Crystal & Space group & Case & Functional & Remark & V/N [Å³/atom] & experiment \\
\hline
Co9Cr2FeN3 & P-3m1 & - & r2SCAN & - & 10.5 & - \\
C6H9InF3NO & P21/c & - & rVV10 & - & 10.2 & - \\
Hg2SnGeAs3P & P1 & - & PET-MAD-S 1.6 (machine-learned potential) & - & 26.1 & - \\
CoCu3 & Cmcm & parallel spin alignment & PBEsol & - & 11.1 & - \\
BaInZn & C2/m & - & PBEsol & - & 27.6 & - \\
PbSe5Zn4 & I-4m2 & - & r2SCAN & - & 25.5 & - \\
Po3Sb2 & R-3m & - & PET-MAD-S 1.6+D3(BJ) (machine-learned potential) & - & 33.9 & - \\
FeMoO6Pb2 & P4/mmm & - & r2SCAN & doubtful & 12.6 & - \\
NbPt & R-3m & - & r2SCAN & - & 16.4 & - \\
PtS4Sn & P3m1 & (0001) biaxial strain, ε = -1% & PET-OMAD-S+D3(BJ) (machine-learned potential) & doubtful: it relaxed to a cell whose proportions differ from the given one's by over 8% & 18.7 & - \\
C2F2O4Xe & C2/m & (100) biaxial strain, ε = -1.5% & r²SCAN+D3(BJ) & - & 16.4 & - \\
Pt3SnZn2 & P-3m1 & - & PBEsol & - & 15.4 & - \\
AsFO & P21 & starting from the P21 structure & vdW-DF3-opt2 & - & 16.3 & - \\
BaZrO3 & P21/m & - & HSE06 & - & 22.2 & BaZrO3 (Pm-3m): volume 14.73 Å³/atom (diffraction) \\
FeGeMn & P63/mmc & - & OFR2 & - & 11.9 & - \\
ZnSeO4 & I41/a & +1.5% uniaxial strain along [100] & r²SCAN+D3(BJ) & - & 11.3 & - \\
HfWCN & P3m1 & - & MACE-MPA-0 (machine-learned potential) & - & 11.6 & - \\
CsTlPdSe2 & Imm2 & - & MACE-MPA-0 (machine-learned potential) & - & 32.4 & - \\
HfZrMo4O16 & C2 & - & SevenNet-0 (machine-learned potential) & - & 13.6 & - \\
BaO6SnTiZr & P4mm & - & MACE-MPA-0 (machine-learned potential) & - & 14.7 & - \\
Cu2FrHgS2 & C2/m & - & r2SCAN & - & 29.4 & - \\
AuAlTeSe & P4mm & - & r2SCAN & - & 22.4 & - \\
FeZn13 & C2/m & - & MACE-MPA-0 (machine-learned potential) & - & 14.5 & volume 14.66 Å³/atom (293 K, diffraction) \\
8H-CSi & P63mc & (11-20) biaxial strain, ε = -0.8% & HSE06 & - & 10.1 & unstrained CSi (8-layer polytype, P63mc): volume 10.34 Å³/atom (diffraction) \\